First-principles data

| Compound | Space group | Case | Functional | Remark | Highest phonon wavenumber at q = 0 (without LO–TO splitting) [cm-1] | expt. |
|---|---|---|---|---|---|---|
| tetragonal ZnLi2OSe | P4/mmm | - | PBE+U | without LO-TO splitting | 495 | - |
| hexagonal TaSe2 | P63/mmc | constrained to the TaS2 lattice | LDA | without LO-TO splitting | 319 | - |
| wurtzite ZnS | - | (10-10) in-plane biaxial strain of -0.75% | GGA-PBEsol | without LO-TO splitting | 342 | unstrained ZnS (F-43m): highest zone-centre phonon = 278 cm⁻¹ (at 16 K, by Raman scattering) |
| monoclinic Ni2PtFe | C2/m | - | EAM (force field) | without LO-TO splitting | 290 | - |
| cubic La2O3 | Ia-3 | +2.4% biaxial strain in the (111) plane, other dimensions held | r²SCAN | without LO-TO splitting | 487 | unstrained La2O3 (P-3m1): highest zone-centre phonon = 408 cm⁻¹ (single crystal, Raman spectroscopy) |
| tetragonal NbHfC2 | P4/mmm | (001) in-plane biaxial strain of +1.5% | GGA-PBE | without LO-TO splitting | 621 | - |
| rhombohedral ordered Ga0.5In0.5N | R3m | - | GGA-PBEsol | without LO-TO splitting | 647 | - |
| trigonal Cd2SrAs2 | P-3m1 | (0001) in-plane biaxial strain of +1.2% | GGA-PBEsol | without LO-TO splitting | 162 | - |
| HgO | P3221 | -1.5% biaxial strain in the (0001) plane | LDA | without LO-TO splitting | 565 | - |
| Ga3Al3AsSb5 | P3m1 | - | PET-OMAD-S (machine-learned potential) | without LO-TO splitting | 346 | - |
| tetragonal CdKSb | P4/nmm | +1.5% [110] uniaxial strain, lateral dimensions fixed | r²SCAN | without LO-TO splitting | 142 | - |
| w-BN | - | uniaxially strained by +0.5% along [0001] | PBE+D3(BJ) | without LO-TO splitting | 1117 | unstrained BN (hexagonal, P63/mmc): highest zone-centre phonon = 1370 cm⁻¹ (Lorentz oscillator parameters from literature infrared data) |